First-principles data

## monoclinic Sb4Se3SI4 (space group Pm)
HSE results
calculated E_g (direct): 2.00 eV

## chalcopyrite AgInS2
r2SCANh results
calculated E_g (direct): 1.47 eV
ρ: 4.85 g cm⁻³
decomposition energy (negative if stable): -40 meV/atom
experiment: band gap = 1.87 eV (300 K), density = 5 g/cm³ (chalcopyrite, X-ray)